First-principles data

formula; space group; case; functional; remark; result; lab value
monoclinic Al3SbP2; Cc; neutral antisite Sb on the Al sublattice (site 1 of 3), supercell size: 36 atoms; HSEsol; -; "computed largest energy gap near the Fermi level 0.664 eV; computed HOMO-LUMO energy gap ΔEHL 0.326 eV"; -
ordered SnS0.25Se1.75; -; neutral antisite S on the Se sublattice (site 4 of 7) in a sheet, supercell size: 36 atoms; hybrid DFT (HSE06); -; "computed largest energy gap near the Fermi level 1.507 eV; computed HOMO-LUMO energy gap ΔEHL 1.507 eV"; -
cubic K2Sn2O3; -; -; HSE06@PBE; -; "computed largest energy gap near the Fermi level 1.747 eV; computed HOMO-LUMO energy gap ΔEHL 1.747 eV"; -
trigonal ordered Mg0.5Zn0.5S0.25Se0.75; P3m1; Zn-site Al (next to 4 Se), doped with 12.5% aluminum; DFT-PBEsol; doubtful: the moment doesn't fit the electron count, so bands are partly filled on this k-mesh; "computed largest energy gap near the Fermi level 1.706 eV; computed HOMO-LUMO energy gap ΔEHL 0.000 eV"; -
rhombohedral ordered MnHf0.5Ti0.5O3; R3; -; DFT (LDA); -; "computed largest energy gap near the Fermi level 0.637 eV; computed HOMO-LUMO energy gap ΔEHL 0.637 eV"; -
Ag2GaAlS4; I-4; neutral Ag-on-S antisite, 32-atom cell; WC; -; "computed largest energy gap near the Fermi level 1.105 eV; computed HOMO-LUMO energy gap ΔEHL 0.000 eV"; -
KLaTi2O6; P4/mmm; Ba substituting for La, 1 in 4; HSEsol; -; "computed largest energy gap near the Fermi level 3.209 eV; computed HOMO-LUMO energy gap ΔEHL 0.000 eV"; -
monoclinic ordered Sn0.5Si0.5O2; P2; Sn-site vanadium (site 2 of 2), substituted fraction x = 1/6; DFT-PBEsol; doubtful: the moment doesn't fit the electron count, so bands are partly filled on this k-mesh; "computed largest energy gap near the Fermi level 2.582 eV; computed HOMO-LUMO energy gap ΔEHL 0.000 eV"; -
trigonal yttrium scandium indium nitride (YScInN3); P3m1; Y-site Ti, substituted fraction x = 1/4; DFT-PBE; -; "computed largest energy gap near the Fermi level 1.055 eV; computed HOMO-LUMO energy gap ΔEHL 0.000 eV"; -
Janus SnSSe; -; Se-site P, doped with 16.7% phosphorus and biaxially strained by +0.75% in the (0001) plane; hybrid DFT (HSE06); doubtful; "computed largest energy gap near the Fermi level 0.304 eV; net magnetic moment of the simulation cell (spin only) 0.999 μ_B"; SnSSe (alloy, P-3m1): band gap 1.59 eV (nanostructure, diffuse reflectance)
In8O11N; P1; middle pair; r2SCANh+D4; doubtful: the cells may differ in a second way, such as a distortion that only some of them made, so their differences needn't come from the stated change; "computed largest energy gap near the Fermi level 1.655 eV; computed HOMO-LUMO energy gap ΔEHL 1.655 eV"; -
monoclinic ordered Ga0.75Al0.25N; Cm; -; hybrid DFT (HSE06); -; "computed largest energy gap near the Fermi level 3.736 eV; computed HOMO-LUMO energy gap ΔEHL 3.736 eV"; Ga0.75Al0.25N (alloy, amorphous): optical gap 4.1 eV (film, from transmission cutoff near 300 nm, UV-visible transmission)
gamma-CuBr; F-43m; Cu-site Mn, substituted fraction x = 1/16; optB88-vdW; doubtful: the moment doesn't fit the electron count, so bands are partly filled on this k-mesh; "computed largest energy gap near the Fermi level 0.813 eV; computed HOMO-LUMO energy gap ΔEHL 0.000 eV"; undoped CuBr (γ, cubic, F-43m): band gap 3.08 eV (direct, at low temperature)
2H-WTe2; -; Te-site Se, substituted fraction x = 1/16; HSE06@PBE; -; "computed largest energy gap near the Fermi level 1.202 eV; computed HOMO-LUMO energy gap ΔEHL 1.202 eV"; WTe2 (1T' monolayer, Pmn21): band gap 0.06 eV (monolayer, film, ARPES)
zinc-blende GaP; F-43m; Al substituting for Ga, 1 in 16; HSE06@PBE; doubtful: the k-points may have missed a band edge, or a crossing of bands; "computed largest energy gap near the Fermi level 2.285 eV; computed HOMO-LUMO energy gap ΔEHL 2.285 eV"; undoped GaP (F-43m): band gap 2.24 eV (300 K)
tungsten oxide (WO2); -; O-site P in a sheet, doped with 7.14% phosphorus; DFT-PBEsol; -; "computed largest energy gap near the Fermi level 1.201 eV; computed HOMO-LUMO energy gap ΔEHL 0.000 eV"; -